First-principles data

## 3R-CaSi2, uniaxially strained by -2.4% along [11-20]
GGA-PBE results
DOS within ~0.2 eV of EF: 0.230 states/eV per atom
mean Fermi speed: 4.091 10⁵ m/s
Drude ħω_p (rms average over x, y and z): 2.452 eV
direction-averaged ρλ: 40.15 10⁻¹⁶ Ω m²

## zinc-blende GaAs, +1.2% (001) biaxial strain
GGA-PBEsol results
Voigt–Reuss–Hill shear modulus: 42.38 GPa
Young's modulus (Voigt–Reuss–Hill average): 104.5 GPa
strain energy: 2.234 meV/atom
mean in-plane stress σ∥ (positive = tensile): 1.312 GPa
Poisson's ratio (Voigt–Reuss–Hill average): 0.233
observed: unstrained GaAs (F-43m): Young's modulus 117 GPa, Poisson's ratio 0.24; unstrained GaAs (zincblende, F-43m): shear modulus 48.8 GPa (isotropic polycrystal average)

## tetragonal Mo3W (space group P4/mmm)
PET-OMAD-S (machine-learned potential) results
V/N: 15 A^3/atom

## cubic diamond (C), at a pressure of 5 GPa
PET-OMAD-S (machine-learned potential) results
mean κ_lat (T = 300 K): 2092 W m⁻¹ K⁻¹
isotropic average of the lattice thermal conductivity tensor at 300 K in the absence of isotopic disorder: 2773 W m⁻¹ K⁻¹
observed: C (diamond, Fd-3m) at ambient pressure: thermal conductivity 2000 W/(m K)

## trigonal GaSrSiH (space group P3m1)
GGA-PBEsol results
V/N: 18 A^3/atom
observed: volume 19.00 Å³/atom (diffraction)

## GaAl2P2As (space group I-4m2)
DFT-LDA results
ΔEf: -0.5 eV/atom

## 3C-GaP, at a pressure of 8 GPa
GGA-PBEsol results
remark: doubtful
macroscopic Grüneisen parameter at 300 K: 0.423
observed: GaP (F-43m) at ambient pressure: Grüneisen parameter 0.76 (high-temperature value, thermal expansion)

## rock-salt KCl
GGA-PBEsol results
V/N: 30 A^3/atom
observed: volume 31.15 Å³/atom (diffraction)

## wurtzite SiGe (space group P63mc), +3.6% (0001) biaxial strain
rSCAN results
V/N: 23 A^3/atom

## tetragonal AlGaP2 (space group P-4m2), +2% biaxial strain parallel to (001), zero out-of-plane strain
WC results
remark: doubtful
CBM effective mass: 0.26 m_e

## HfZr3C4 (space group P4/mmm)
GGA-PBEsol results
DOS within ~0.2 eV of EF: 0.145 states/eV per atom

## tetragonal CuZr (space group P4/nmm)
GGA-PBEsol results
V/N: 17 A^3/atom